G₀W₀@r2SCAN gives Na2SrGeS4 (space group R3c) (on the r2SCAN structure) a computed band gap of 4.68 eV. As measured, Na2SrGeS4 (R3c) has a band gap of 3.8 eV (powder, optical absorption edge).